Computed values

Within PBE, Al substituting for Sn in SnGe in F-43m (1 in 16) is found to have a substitution energy of 0.1 eV.
Within rev-vdW-DF2, neutral Li_i in Zn3GeO4 in R3m, #160 (32-site supercell) (remark: doubtful: the cells may differ in a second way, such as a distortion that only some of them made, so their differences needn't come from the stated change) is found to have a largest shift of a host atom of 1.377 Å.
L11 NiCu(10-10) surface (5.8 Å thick film) was studied in PBE (remark: doubtful), where its spin polarisation near the Fermi level equals -61.52 %.
rutile osmium(IV) oxide was studied in r²SCAN, where its density of states within about 0.4 eV of the Fermi level equals 0.462 states/eV per atom.
ordered CdAs0.5P1.5 in C2, #5 was studied in PET-OMAD-S (machine-learned potential), where its volume equals 22 Å³/atom.
Within r²SCAN, C substituting for N (next to 4 Hf and 2 Zr) in Hf3ZrN4 in Pm-3m (1 in 16) (remark: doubtful) is found to have a substitution energy of 1.2 eV.
Within LDA, hexagonal perovskite rubidium nickel trichloride is found to have a largest spin moment on one atom of 1.402 μB. Experiment gives it an ordered moment of 1.3 μB (for Ni, neutron diffraction).
The (100) face of Cu2ZnPbS4 (copper zinc lead sulfide) in I-4, #82 (5.5 Å thick film) was studied in PBE, where its ionization energy equals 5.0 eV.